{"compound": "Rb2CaF4", "space_group": "I4/mmm, tetragonal", "method": "r2SCAN", "E_f [eV/atom]": -3.47}
{"compound": "Al31Bi2Sb15As16", "space_group": "P1, triclinic", "method": "HSEsol", "calculated energy gap [eV]": 0.64}
{"compound": "Ca2(O2)(OH)2(0001)", "space_group": "R-3m, rhombohedral", "method": "r2SCAN", "surface energy γ [J/m^2]": 0.14}
{"compound": "HfAlSi", "space_group": "Cmcm, orthorhombic", "method": "r2SCAN", "V/N [Å^3/atom]": 16.9}
{"compound": "sodium ferrite", "space_group": "Pmmn, orthorhombic", "method": "r²SCAN+U+rVV10", "magnetic moment per atom [μB per atom]": 0.00, "observed": "NaFeO2 (R-3m): saturation moment per atom = 1.25 μB (in a saturating field, pulsed-field magnetization to 25 T)"}
{"compound": "Ni4GeB", "space_group": "Pnma", "system": "(001) surface, no spin", "method": "r2SCAN", "surface energy γ [J/m^2]": 1.76}
{"compound": "FeNiAs(111)", "space_group": "Pm, monoclinic", "system": "slab: large", "method": "RPBE", "F adsorption energy (RPBE) [eV]": -0.45}
{"compound": "CaMg2PN", "space_group": "Imma, orthorhombic", "method": "r2SCAN", "ρ_calc [g cm⁻³]": 2.66, "cohesive energy E_c [eV/atom]": 3.74}